Calculated properties

ordered Hf0.75Zr0.25C (Pm-3m) / the Boltzmann equation for a metal (r2SCAN, scaled by Ziman's formula, with PBEsol's spin-orbit correction) / phonon contribution to the electrical resistivity at 77 K (Ziman formula): 1.14 μΩ·cm
Tl2CuP (R3m) / optB86b-vdW / magnetic moment: 0.00 μB/atom
Ga2Ca3Si3O12 (Ia-3d) / r2SCAN / magnetic moment: 0.00 μB/atom
InScSe2 (R-3m) / AMSET without the carriers' screening of phonons (r2SCAN's bands fitted to HSE06's, with spin-orbit coupling) / polar optical phonon (POP) fraction of intrinsic electron scattering at 600 K: 96 % / AMSET n-type PF_best/PF_worst at 600 K and the optimal doping for the best axis: 6.0 / (S²σ)_max along the best-performing axis (n-type, T = 600 K, AMSET): 19.5 μW/(cm K²) / AMSET n-type conductivity at 600 K for n = 10¹⁹ cm⁻³: 14 S/cm / electron mobility at n = 10¹⁹ cm⁻³ and 600 K (AMSET): 9 cm2/V·s
ordered ZnTe0.25Se0.5S0.25 (I-42m), (1 0 2) face / r2SCAN / surface formation energy: 0.40 J/m2
Hg4O3F2 (C2/c) / TASK / calculated E_g^dir − E_g (TASK): 0.29 eV
disilver sulfide (Cmcm) / HSEsol / calculated smallest valence-to-conduction band separation at the same k-point: 1.98 eV / calculated SOC-corrected band gap: 1.95 eV / mass density: 6.70 g/cc [observed: Ag2S (monoclinic phase I (distorted anti-PbCl2 type), P21/c): band gap = 0.9 eV (synchrotron IR transmission); Ag2S (monoclinic, P21/c): band gap = 1.0 eV; Ag2S (α, monoclinic, P21/c): density = 7.3 g/cm³]
CuRb2Br5 (I4mm) / HSE06 / calculated band gap: 0.94 eV
Gd2Zr2O7 (Fd-3m) / Boltzmann equation in the hybrid HSE06 / average phonon linewidth-to-frequency ratio at 300 K from the Boltzmann transport equation with HSE06: 17.08 %
GaNi2Y4Ge4 (C2/m) / r2SCAN, from the optical spectrum / free-carrier plasma frequency ω_p: 2.62 eV
hafnium(IV) selenide (P-3m1) / r2SCAN+rVV10 / largest principal value of the r2SCAN BTE lattice thermal conductivity tensor at 300 K: 11.35 W m-1 K-1
Y5InTe4 (I4/m) / r2SCAN+rVV10 / E_f: -1.41 eV/atom